Q: What does PET-OMAD-S (machine-learned potential) give for MgCdGe2O6 in R3?
A: The elastic stiffness constant C$_{44}$ is 53.58 GPa, the Poisson's ratio (Voigt–Reuss–Hill average) is 0.306, the polycrystalline longitudinal elastic wave velocity v$_{l}$ is 6.622 km s⁻¹, the polycrystalline transverse sound velocity is 3.502 km s⁻¹ and the Debye temperature (elastic) is 531.5 K.

Q: What does PET-MAD-S 1.6+D3(BJ) (machine-learned potential) give for Sb$_{2}$Se$_{2}$Te in R$\bar{3}$m, rhombohedral (+2% biaxial strain in the (0001) plane)?
A: The V/N is 29.2 A^3/atom.
When unstrained Sb2Se2Te (R3m) is measured, the volume is 28.79 Å³/atom (diffraction).

Q: What does HSE06@PBE give for NbO$_{8}$Rb$_{3}$ in I$\bar{4}$2m, tetragonal?
A: The theoretical direct band gap is 5.250 eV.

Task: estimate the PBE result for InGaO3 in R-3 (+3.38% shear strain between [1-100] and [11-20]) (remark: doubtful).
Answer: orientationally averaged effective hole mass (harmonic average) 1.535 m_0

Task: estimate the PET-OMat-S (machine-learned potential) result for MoRu$_{4}$ in P$\bar{6}$m2, hexagonal (+2% biaxial strain in the (0001) plane).
Answer: V/N 14.5 A^3/atom

Task: estimate the PBEsol result for Ge2Si in Fm-3m (on the lattice of Pt2Si) (remark: without LO-TO splitting).
Answer: highest optical phonon frequency at Γ 352 1/cm

Q: What does MS2 give for AlInN$_{3}$Sc in P3m1, trigonal (-4.5% uniaxial strain along [1-100], other dimensions held)?
A: The theoretical direct band gap is 2.374 eV.

Task: estimate the PBEsol result for Fe3TlTe3 in P63/m.
Answer: V/N 21.6 A^3/atom
In experiments on Fe3TlTe3 (P63/m), the volume is 22.84 Å³/atom (diffraction).

Q: What does HSE06 give for InO$_{3}$Sc in R3c, rhombohedral?
A: The theoretical bandgap is 4.42 eV.

Task: estimate the PBE result for a sheet of HfZrSnS6 (+2.4% biaxial strain in its plane).
Answer: strain energy 10.86 meV/atom and average in-plane stress σ$_{2D}$ (+ tensile, − compressive) 1.807 N/m

Task: estimate the HSE06@PBE result for ordered InGa$_{0.5}$Al$_{0.5}$O$_{3}$ in R3, rhombohedral.
Answer: theoretical bandgap 3.68 eV

Q: What does PBE give for GeHf$_{3}$O$_{8}$ in P$\bar{4}$m2, tetragonal?
A: The V/N is 11.2 A^3/atom.

Q: What does rev-vdW-DF2 give for BiCuIn in I4mm, tetragonal (remark: doubtful)?
A: The density of electronic states g(E) within roughly 0.2 eV on either side of the Fermi level is 0.407 states/eV per atom and the average Fermi velocity is 8.586 10⁵ m/s.

Task: estimate the SevenNet-0 (machine-learned potential) result for Ba$_{2}$O$_{6}$SnZr in P4/mmm, tetragonal.
Answer: G$_{Hill}$ 84.94 GPa, E$_{VRH}$ 213.5 GPa, Poisson's ratio (Voigt–Reuss–Hill average) 0.257, polycrystalline longitudinal elastic wave velocity v$_{l}$ 6.361 km s⁻¹, polycrystalline transverse sound velocity 3.640 km s⁻¹ and Debye temperature (elastic) 487.8 K

Task: estimate the PET-MAD-S 1.6 (machine-learned potential) result for AlBa$_{4}$Sn$_{3}$ in Pmm2, orthorhombic (+3.6% biaxial strain in the (001) plane).
Answer: V/N 41.1 A^3/atom

Q: What does LDA give for AlInS$_{3}$ in R3c, rhombohedral (+2% biaxial strain in the (0001) plane, other dimensions held)?
A: The theoretical bandgap is 1.08 eV.